With r²SCAN, we obtain for CdMnSe<sub>2</sub> in R3m (remark: not the ground state; without LO-TO splitting) a highest-frequency Γ mode without LO–TO splitting of 215 cm-1.

Experiment gives CO2 (alpha-CO2 (cubic), Pa-3) a highest zone-centre phonon of 2344 cm⁻¹ (film, 65 K, infrared transmission spectroscopy). With HSE06+D3, we obtain for CO2 in Pa-3 (at 4 GPa) (remark: without LO-TO splitting) a highest-frequency Γ mode without LO–TO splitting of 2478 cm-1.

With MACE-MPA-0 (machine-learned potential), we obtain for FeGaAl in Pmmm (remark: without LO-TO splitting) a highest-frequency Γ mode without LO–TO splitting of 325 cm-1.

Calculations on Ti<sub>2</sub>VNi<sub>3</sub> in R-3m with PET-OMat-S (machine-learned potential) (remark: without LO-TO splitting) yield a highest-frequency Γ mode without LO–TO splitting of 374 cm-1.

With SevenNet-l3i5 (machine-learned potential), we obtain for Ag<sub>6</sub>Si in R-3m (remark: without LO-TO splitting) a highest-frequency Γ mode without LO–TO splitting of 148 cm-1.

Calculations on Sc3In2N5 in Immm (+1.5% biaxial strain in the (100) plane) with PBEsol (remark: without LO-TO splitting) yield a highest-frequency Γ mode without LO–TO splitting of 587 cm-1.

Calculations on LiBiO<sub>3</sub> (lithium bismuthate) in R3c (constrained to the LiNbO<sub>3</sub> lattice) with PBEsol (remark: without LO-TO splitting) yield a highest-frequency Γ mode without LO–TO splitting of 669 cm-1.

Calculations on Ba<sub>2</sub>HfOS<sub>3</sub> in Immm with vdW-DF-cx (remark: without LO-TO splitting) yield a highest-frequency Γ mode without LO–TO splitting of 398 cm-1.

With PBEsol, we obtain for LiAgIn2Se4 in I-4 (remark: without LO-TO splitting) a highest-frequency Γ mode without LO–TO splitting of 334 cm-1.

With PBEsol, we obtain for Sc<sub>4</sub>AsS<sub>4</sub> in C2/m (remark: without LO-TO splitting) a highest-frequency Γ mode without LO–TO splitting of 338 cm-1.

Calculations on C<sub>11</sub>H<sub>15</sub>CuCl<sub>2</sub>N<sub>2</sub>O<sub>2</sub> in P1 (4 GPa) with PET-MAD-S 1.6+D3(BJ) (machine-learned potential) (remark: without LO-TO splitting) yield a highest-frequency Γ mode without LO–TO splitting of 3466 cm-1.

With SevenNet-0 (machine-learned potential), we obtain for Sr3MoS6 in C2/m (remark: doubtful: it relaxed to a cell whose proportions differ from the given one's by over 8%; without LO-TO splitting) a highest-frequency Γ mode without LO–TO splitting of 383 cm-1.